Simulation summary

Au (001) on top of baddeleyite-type HfO2 (111) by r2SCAN+rVV10 => equilibrium interfacial distance d0 2.03 angstrom
1L-GaTe on a Ti (11-20) electrode by r2SCAN+rVV10 (remark: the sheet didn't stay whole) => ideal work of separation (unrelaxed) 3.94 J/m², monolayer–substrate separation 1.52 angstrom, WF of the contact 3.34 eV, VL shift on addition of the two-dimensional layer 1.40 eV
GaN (11-20) [P63mc] on top of Cu2ZnSnS4 (100) [I-4], fit 2 by r2SCAN+rVV10 => work per unit area to separate the interface into two free surfaces 1.04 J/m², closest atomic contact across the interface 1.78 angstrom, interfacial dipole -0.785 eV
ZnH8C6O4 (P-1) by r2SCAN+rVV10 => volume 9.1 A^3/atom; vs measured: volume 9.64 Å³/atom (120 K, diffraction)
Pnma GeSe(100) on P63/mmc MoTe2(0001) by r2SCAN+rVV10 => work per unit area to separate the interface into two free surfaces 0.360 J/m², closest atomic contact across the interface 3.55 angstrom, interfacial dipole 0.0622 eV
In(101) on SrMoO4(112) (scheelite structure) by r2SCAN+rVV10 => equilibrium interfacial distance d0 2.07 angstrom
2D heterostructure LaOCl/phosphorene by HSE06 with r2SCAN's spin-orbit shift => computed Eg(phosphorene) 1.55 eV, computed Eg(LaOCl) 5.90 eV
Fm-3m ZrN(100) on Pna21 CdP2(010) by r2SCAN+rVV10 with HSE06 band edges (remark: this method failed a lab check: a barrier's change between two metals on one substrate) => electron barrier height 0.917 eV, hole barrier height 1.20 eV